1. PtAg8 (space group No. 139), palladium substitutional on silver (next to 10 Ag and 2 Pt), 1 in 24: r2SCAN+SOC mean density of states in a window of roughly ±0.4 eV centred on E_F 0.269 states/eV per atom
2. In3PAs2 (space group P63mc), neutral P vacancy, 36-atom cell, from the pure elements: SevenNet-0 (machine-learned potential) defect formation energy 1.6 eV
3. Ca2CuAl3(10-10) slab (space group No. 194), 14.5 Å film: PBEsol mean density of states in a window of roughly ±0.2 eV centred on E_F 0.511 states/eV per atom
4. PtIn5 (space group No. 69), tin substitutional on indium (site 2 of 3), 1 in 20: AM05 (remark: doubtful: it includes the strain energy of another functional's geometry) substitution energy E_sub 0.2 eV
5. NbRuCo4 (space group No. 216): AM05 mean density of states in a window of roughly ±0.4 eV centred on E_F 1.349 states/eV per atom, spin polarization near the Fermi level -42.13 %, maximum local spin moment 1.431 μ_B
6. Ti3CuAl2 (space group No. 10): OFR2 mean density of states in a window of roughly ±0.4 eV centred on E_F 0.953 states/eV per atom
7. Ni2AuAgSn4(010) slab (space group No. 12), 10.2 Å film: LDA work function φ 4.6 eV
8. YbMgGe (space group Pnma), neutral Yb vacancy, 24-atom cell: AM05 mean density of states in a window of roughly ±0.4 eV centred on E_F 0.371 states/eV per atom
9. brownmillerite barium indate: HSE06 cell parameter a 16.62 angstrom, b 6.151 angstrom, unit-cell parameter c 5.983 angstrom [experiment: a = 16.754, b = 6.105, c = 5.973 Å (diffraction, on the paper's own axes)]
10. Li3AcBi2 (space group No. 164): r²SCAN formation enthalpy -0.9 eV per atom
11. PtNiSi (space group No. 129): MACE-MPA-0 (machine-learned potential) lowest optical-branch frequency at the BZ center (negative for an imaginary mode) 87.67 cm-1
12. Mg2ZnO3(010) slab (space group No. 65), 6.4 Å film: N12-SX ionization potential (IP) 4.9 eV
13. Sc2O(11-20) slab (space group No. 164), 4.8 Å film: r²SCAN average nearest-neighbor distance 2.091 angstrom, slab thickness d between the centres of the outermost atoms 3.207 angstrom, shortest interatomic contact 2.019 angstrom
14. YNpSb2 (space group No. 123): r²SCAN (remark: doubtful) VRH shear modulus G 36.88 GPa, polycrystalline Young's modulus (Hill) 91.70 GPa, second-order elastic constant C11 107.1 GPa, second-order elastic constant C12 59.39 GPa, second-order elastic constant C13 12.30 GPa, second-order elastic constant C33 153.4 GPa
15. Zr5Se4(110) slab (space group No. 87), 21.9 Å film: HSE06 mean density of states in a window of roughly ±0.2 eV centred on E_F 0.446 states/eV per atom
16. Hf2NbGa(110) slab (space group No. 123), 12.1 Å film: PET-MAD-S 1.6 (machine-learned potential) surface energy 2.0 J m⁻²